Simulation summary

HSE06 predicts that bismuth replacing magnesium in MgLaNO (Pca2$_1$) (1-in-8 replacement) has a substitution energy of 5.69 eV.
HSE06 predicts that the (1 0 0) surface plane of GdAu$_2$Si$_2$ (gadolinium gold silicide) (I4/mmm) (film thickness 8.5 Å) has a work function of 4.40 eV.
mBJ predicts that CO2 (C2) (remark: doubtful) has a hole mass (harmonic mean over directions) of 4.600 m_e.
PBEsol gives a (001)-oriented film of YFe$_4$Sn$_6$ intermetallic (film thickness ~9 Å, plane indexed on the ordered lattice, Si replacing the outermost Sn atoms) a mean distance to the nearest neighbour of 2.481 Å, a height between the outermost atoms of 8.391 Å and a distance from a replaced site to the nearest atom of the rest of the film of 2.347 Å.
r2SCAN+SOC predicts that the (1 0 0) surface plane of ZrNb$_2$N (zirconium niobium nitride) (P4/nmm) (film thickness 9.8 Å) has a work function of 3.39 eV.
MS0 predicts that the (1 0 0) surface plane of LaAgO (lanthanum silver oxide) (P4/nmm) (film thickness 8.0 Å) has an electron affinity of 2.37 eV.
HSE06 predicts that the (1 0 0) surface plane of BaCaCdSb$_2$ (barium calcium cadmium antimonide) (Cmc2$_1$) (film thickness 4.7 Å) has a surface energy of 0.67 J/m2.
HSE06 predicts that the (1 0 0) surface plane of CaAg$_2$GaS$_4$ (calcium silver gallium sulfide) (I$\bar{4}$2m) (film thickness 10.2 Å) has a density of states within about 0.2 eV of the Fermi level of 0.359 states/eV per atom.
HISS predicts that the (0 0 1) surface plane of Au$_{12}$Ge (gold germanide) (Im$\bar{3}$) (film thickness 11.5 Å) (remark: doubtful: it includes the strain energy of another functional's geometry) has a surface energy of 0.93 J/m2.
vdW-DF3-opt2 gives neutral antisite gold on the antimony sublattice in Au$_2$Ga$_2$Sb (gold gallium antimonide) (P6$_3$/mmc) (30-atom simulation cell) a density of states within about 0.4 eV of the Fermi level of 0.356 states/eV per atom.
PBEsol gives MnPd$_4$Cu$_3$Ni intermetallic (Fmm2) a volume of 12.9 Å³/atom.
HSE06 gives Pb$_3$Mg$_2$Se$_2$Te$_3$ (Immm) a formation energy of -0.73 eV/atom.
SevenNet-l3i5 (machine-learned potential) predicts that Te substituting for Se (site 4 of 4) in TaMo3Se8 (P-6m2) (1 in 24) (remark: doubtful: it includes the strain energy of another functional's geometry) has a substitution energy of 0.64 eV.
DD-r2SCANH predicts that chlorine replacing fluorine in LaInF$_6$ (lanthanum indium fluoride) (Fm$\bar{3}$m) (1-in-24 replacement) has a calculated widest gap near the Fermi level of 10.00 eV and a calculated gap between filled and empty levels of 10.00 eV.
r2SCAN gives Zr$_3$Nb$_2$Sn$_3$ intermetallic (P6$_3$/mcm) a lattice constant a of 8.373 Å and a lattice constant c of 5.626 Å.
PET-OMAD-S (machine-learned potential) gives ordered Mg$_{0.5}$Hg$_{0.5}$Te (Pmn2$_1$) a volume of 33.9 Å³/atom.
r2SCAN predicts that the neutral chromium vacancy in Cr$_3$N$_2$ (chromium nitride) (R$\bar{3}$c) (40-atom simulation cell) (remark: doubtful: the run may have ended in a false, metastable or unconverged electronic or spin state) has a spin polarisation near the Fermi level of 44.60 % and a net spin moment of the cell of 19.95 μB.
When the (110) surface of TiO2 (P42/mnm) is measured, the ionisation energy is 8.2 eV ((110) face). SCAN predicts that rutile titanium dioxide(1 1 0) (P4$_2$/mnm) (film thickness 13.0 Å) has an ionization energy of 7.75 eV.
PBEsol predicts that tantalum replacing titanium in ScTiSi (scandium titanium silicide) (P4/nmm) (1-in-8 replacement) has a density of states within about 0.4 eV of the Fermi level of 0.882 states/eV per atom.
PBEsol gives the (100) surface of Co2NiCu (I-4m2) (5.3 Å film) a work function of 4.88 eV.
HSE12s gives the (100) surface of Co3PtPd2 (C2/m) (16.4 Å film) a calculated band gap of 0.00 eV.
r2SCAN gives Bi substituting for Al (site 2 of 3) in MnAl6 (Cmcm) (1 in 24) a density of states within about 0.4 eV of the Fermi level of 0.334 states/eV per atom.
PBEsol predicts that neutral argon at an interstitial site in HgCrF$_6$ (mercury chromium fluoride) (R$\bar{3}$) (32-atom simulation cell) has a density of states within about 0.4 eV of the Fermi level of 0.476 states/eV per atom, a spin polarisation near the Fermi level of 100 %, a net spin moment of the cell of 8 μB and a largest spin moment on one atom of 1.734 μB.
PBEsol gives beta-HCoO$_2$(10$\bar{1}$0) (film thickness 5.8 Å) a surface energy of 2.45 J/m2.
LDA gives indium replacing lead in PbNbO$_3$ (lead niobium oxide) (Pm$\bar{3}$m) (In doping level: 25%) a density of states within about 0.4 eV of the Fermi level of 0.298 states/eV per atom.
HSE06 predicts that ScNi2Ge2 (I4/mmm) (remark: doubtful: it includes the strain energy of another functional's geometry) has a formation energy of -0.63 eV/atom.
PBEsol predicts that the (0 0 1) surface plane of TiVGe (titanium vanadium germanide) (P4/nmm) (film thickness 14.0 Å) has a work function of 3.40 eV.
HSE06 predicts that YAuSi (yttrium gold silicide) (P$\bar{6}$m2) (remark: doubtful: it includes the strain energy of another functional's geometry) has a formation energy of -0.89 eV/atom.
optPBE-vdW predicts that silicon replacing carbon (site 3 of 3) in Ti$_5$RuAlC$_3$ (titanium ruthenium aluminum carbide) (R3m) (1-in-12 replacement) has a density of states within about 0.4 eV of the Fermi level of 0.496 states/eV per atom.
PBEsol gives Ba2HfZrO6 (Fm-3m) a lattice constant a of 8.328 Å, a density of 7.363 g/cm³, a mean distance to the nearest neighbour of 2.248 Å and a mean distance from Ba to its 12 nearest neighbours of 2.945 Å.
HSE06+D3(BJ) predicts that TaW$_3$S$_6$Se$_2$ (Pmm2) has a density of states within about 0.4 eV of the Fermi level of 0.155 states/eV per atom.
HSE06 gives the (100) surface of LaRh2B2N (I4/mmm) (7.7 Å film) (remark: doubtful: this k-mesh is coarse for a metal) a work function of 3.80 eV.